Computed values

We ran PET-OMAD-S (machine-learned potential) on wurtzite ZnS (P63mc) and found that its volume per atom is 19.2 Å3/atom. In experiments on ZnS (P63mc), the volume is 19.81 Å³/atom (diffraction).
When a neutral Li interstitial in MgO (R-3m) (under -2.4% of biaxial strain in the (111) plane, 32-atom cell, Mg-rich) is calculated with PBE+D3 (remark: doubtful: it includes the strain energy of another functional's geometry), the formation enthalpy is 5.33 eV.
When a sheet of ThTe2I2 (C2/m) (1 layer) is calculated with r²SCAN+D3(BJ), the conduction band minimum below the vacuum level is 3.96 eV.
We ran PBE on a (11-20) slab of α-WC (5.8-Å-thick slab) and found that its nearest-neighbor distance averaged over all atoms is 2.102 Å, its extent of the slab's atomic coordinates along the surface normal is 4.148 Å and its shortest interatomic distance is 2.045 Å.
We ran r²SCAN on an ultrathin sheet of 1T-SnSe2 (P-3m1) (1L nanosheet) and found that its calculated band gap Eg is 1.05 eV. In the lab, bulk SnSe2 (P-3m1) shows a band gap of 1.2 eV (300 K, optical absorption).
When GaPN2O (Cm) is calculated with PBEsol, the volume per atom is 11.8 Å3/atom.
We ran EAM (force field) on a (10-10) slab of δ-Al3Ni2 (P-3m1) (10.5-Å-thick slab) and found that its γ_surf is 1.95 J m⁻².
We ran PBE on Au5CoSn6 (P-3m1) and found that its D(E) averaged from about 0.4 eV below to about 0.4 eV above EF is 0.435 states/eV per atom.